Calculated properties

orthorhombic lead tin oxide (PbSn3O4) [Pmm2]
functional: HSE06@PBE
calculated VBM–CBM gap: 0.72 eV

AgPd2AuSn2 [P-3m1], (10-10) surface, 8.0 Å film
functional: PBEsol
calculated VBM–CBM gap: 0.00 eV

wurtzite cadmium(II) telluride, (10-10) surface plane, 4.0 Å thick
functional: HSE06@PBE
calculated VBM–CBM gap: 2.47 eV
experimental value: CdTe (P63mc): band gap 1.47 eV (film, UV-Vis absorption)

rhombohedral ordered InSe0.5S0.5 [R3m]
functional: LDA
calculated VBM–CBM gap: 0.39 eV

orthorhombic ordered Ta0.75Nb0.25 [Cmmm], (010) surface plane, 7.1 Å thick
functional: PBE
calculated VBM–CBM gap: 0.00 eV

PbSnS2 [Amm2], (010) surface, 8.2 Å film
functional: HSE06@PBE
calculated VBM–CBM gap: 1.72 eV
experimental value: bulk PbSnS2 (Pnma): optical gap 1.05 eV

monoclinic gallium aluminum indium antimonide (Ga2AlInSb4) [Pm]
functional: r2SCAN
calculated VBM–CBM gap: 0.36 eV

monoclinic NbWSe3S [Cm]
functional: GFN1-xTB (tight binding)
calculated VBM–CBM gap: 0.00 eV

WGeSi, (110) film, about 12 Å thick
functional: rSCAN
calculated VBM–CBM gap: 0.00 eV

rhombohedral RhPt intermetallic [R-3m], (10-10) surface plane, 3.9 Å thick
functional: PBEsol
calculated VBM–CBM gap: 0.00 eV

tetragonal Cd3Hg2SeTe4 [I-4m2], (100) surface plane, 9.3 Å thick
functional: WC
calculated VBM–CBM gap: 1.06 eV

tetragonal Zr2CN [P4/mmm]
functional: rev-vdW-DF2
calculated VBM–CBM gap: 0.00 eV

hexagonal ordered Cd0.5Zn0.5S [P63mc]
functional: HSE06
calculated VBM–CBM gap: 2.41 eV

orthorhombic tin hafnium sulfide (SnHfS3) [Pnma]
functional: LDA
calculated VBM–CBM gap: 0.67 eV

orthorhombic WC (tungsten monocarbide) [Cmcm], (001) surface plane, 5.9 Å thick
functional: PBE
calculated VBM–CBM gap: 0.00 eV
experimental value: bulk WC (P-6m2): band gap 0 eV (a metal, no gap)

orthorhombic ordered Sn0.2Ge0.8C [F222]
functional: LDA
calculated VBM–CBM gap: 1.51 eV

Cu3In2AlO6 [C2/m]
functional: PBE
calculated VBM–CBM gap: 0.68 eV

tetragonal Nd2CuO4 (neodymium copper oxide) [I4/mmm], (100) surface plane, 3.9 Å thick
functional: r2SCAN
calculated VBM–CBM gap: 0.00 eV

wurtzite aluminium antimonide, (10-10) surface plane, 11.3 Å thick
functional: HSE06@PBE
calculated VBM–CBM gap: 1.58 eV
experimental value: bulk AlSb (phase not stated): band gap 1.6 eV (indirect, conduction minimum near X)

tetragonal GaPO4 (gallium(III) phosphate) [I-4], (100) surface plane, 9.9 Å thick
functional: HSE06
calculated VBM–CBM gap: 5.10 eV
experimental value: bulk GaPO4 (P3121): band gap 7.1 eV

orthorhombic strontium copper oxide (SrCu2O3) [Cmmm]
functional: r2SCAN
calculated VBM–CBM gap: 0.00 eV

dhcp Co [P63/mmc], (0001) surface, 4.0 Å film
functional: PBE
calculated VBM–CBM gap: 0.00 eV
experimental value: bulk Co (A1, Fm-3m): band gap 0 eV (metallic, no gap)

PbSe (lead monoselenide), (001) slab, slab thickness of about 9 Å
functional: HSE06
calculated VBM–CBM gap: 1.34 eV

Ga2AlAs2Sb [Pmn21], (100) surface, 8.2 Å film
functional: HSE06@PBE
calculated VBM–CBM gap: 1.48 eV

rhombohedral CSi3 [R3m], (11-20) surface plane, 5.1 Å thick
functional: PBEsol
calculated VBM–CBM gap: 0.00 eV

trigonal Si3Ge2Sn [P3m1], (11-20) surface plane, 8.1 Å layer with hydrogen surface passivation
functional: r2SCAN
calculated VBM–CBM gap: 1.41 eV

rock-salt cadmium monosulfide [Fm-3m]
functional: PBE
calculated VBM–CBM gap: 0.22 eV
experimental value: CdS (P63mc): band gap 2.4 eV (bulk)

alpha-cristobalite silicon(IV) oxide, (001) surface plane, 5.3 Å thick
functional: HSE06@PBE
calculated VBM–CBM gap: 5.24 eV
experimental value: bulk SiO2 (phase not stated): band gap 9.0 eV (indirect)

Al2PAs [Cm]
functional: HSE06+D4
calculated VBM–CBM gap: 2.14 eV

rhombohedral Ba3MgZn2B3O9F3 [R3]
functional: r²SCAN0
calculated VBM–CBM gap: 6.46 eV

cubic CsCl (caesium chloride) [Pm-3m]
functional: r2SCAN
calculated VBM–CBM gap: 5.91 eV
experimental value: band gap 8.1 eV

rh-diindium trioxide, (0001) surface plane, 7.4 Å thick
functional: HSE06@PBE
calculated VBM–CBM gap: 2.84 eV
experimental value: bulk In2O3 (corundum (α), R-3c): optical gap 3.7 eV